First-principles data

SrGeTeO6 (P312, no. 149) by r2SCAN meta-GGA -> ρ 5.24 g/cc, energy relative to competing phases -58 meV per atom, atomization energy per atom 4.75 eV per atom
Ra3SiO5 (I4/mcm, no. 140) by HSE06 hybrid DFT -> calculated energy gap 4.6 eV
CrVO4-type TiPO4 by r2SCAN+U -> maximum on-site magnetic moment 0.70 μ_B, magnetic polarization J 0.00 T, energy gain of the FM state over the most stable alternative spin configuration -20 meV per magnetic atom
KMoF4 (P4/mbm, no. 127) by r2SCAN meta-GGA -> largest altermagnetic band splitting 0.01 eV, energy by which the lowest altermagnetic ordering is favored over its best non-AM competitor -0.2 meV per magnetic atom
Ra2YInO5 (Ima2) by r2SCAN meta-GGA -> magnetic moment 0.0 Bohr magnetons per atom
Cr2SiO6 (P42/mnm) by r2SCAN meta-GGA -> calculated energy gap 0.0 eV
TlV(SO4)2 (C2/m) by r2SCAN+U (remark: the magnetic order is undecided) -> maximum on-site magnetic moment 1.57 μ_B, magnetic polarization J 0.00 T, energy gain of the FM state over the most stable alternative spin configuration 0.0 meV per magnetic atom
NaCrO2(SO4) (P21/m, no. 11) by r2SCAN+U -> V/N 11 Å³ per atom
LiFe(AsO4)(OH) (P-1, no. 2) by r2SCAN+U+rVV10 -> V/N 10 Å³ per atom; vs measured: volume 10.33 Å³/atom (120 K, diffraction)
NaCr4VS8 (Cm, no. 8) by r2SCAN meta-GGA -> V/N 18 Å³ per atom
Ta2V3B4 (P-6m2, no. 187) by r2SCAN meta-GGA -> ρ 9.81 g/cc, energy relative to competing phases 65 meV per atom, atomization energy per atom 6.88 eV per atom, DOS(EF) 0.28 per eV per atom
K3BCl6 (C2/m, no. 12) by r2SCAN+rVV10 -> V/N 29 Å³ per atom
NaB2CN (Pmma, no. 51) by HSE06 hybrid DFT -> calculated energy gap 2.4 eV
BeAl2S4 (I-42m, no. 121) by r2SCAN meta-GGA -> magnetic moment 0.0 Bohr magnetons per atom
K2Cu(CO3)2 (C2/m, no. 12) by r2SCAN meta-GGA -> V/N 14 Å³ per atom; vs measured: K2Cu(CO3)2 (Fdd2): volume 14.11 Å³/atom (diffraction)
Rb2K2O(O2) (Pmmm) by GW (G0W0 from HSE06) -> calculated energy gap 4.2 eV
YSi (Pnma) by r2SCAN meta-GGA -> ΔEf -0.9 eV per atom; vs measured: YSi (Cmcm): formation enthalpy -135 kJ/mol, or -0.698 eV/atom (298 K)
TlLuF6 (P-6, no. 174) by r2SCAN meta-GGA -> ε_elec from r2SCAN 2.81
LiCu3Si (Cmcm, no. 63) by the RPA on formation and cohesion (on PBEsol's orbitals) -> ΔEf^RPA -0.15 eV per atom, atomisation energy per atom within the random phase approximation (RPA) 3.24 eV per atom
Tl2TiCl6 (Fm-3m, no. 225) by DFT (PBE) -> ρ 4.35 g/cc, energy relative to competing phases -20 meV per atom, atomization energy per atom 3.39 eV per atom
WMnP (Pnma, no. 62) by r2SCAN meta-GGA -> ρ 11.90 g/cc, energy relative to competing phases 109 meV per atom, atomization energy per atom 5.17 eV per atom, DOS(EF) 0.64 per eV per atom
HgZr2O4F2 (Imm2, no. 44) by r2SCANh -> ΔEf -3.1 eV per atom
ZnVO3 (Pnma, no. 62) by r2SCAN meta-GGA -> maximum on-site magnetic moment 0.71 μ_B, magnetic polarization J 0.20 T, energy gain of the FM state over the most stable alternative spin configuration 1 meV per magnetic atom
CoBr2 (I-42d) by r2SCAN meta-GGA -> ρ 4.04 g/cc, energy relative to competing phases 6 meV per atom, atomization energy per atom 3.10 eV per atom; vs measured: CoBr2 (P-3m1): cohesive energy 2.99 eV per atom (heats of formation); CoBr2 (hexagonal, P-3m1): density 4.91 g/cm³ (298 K)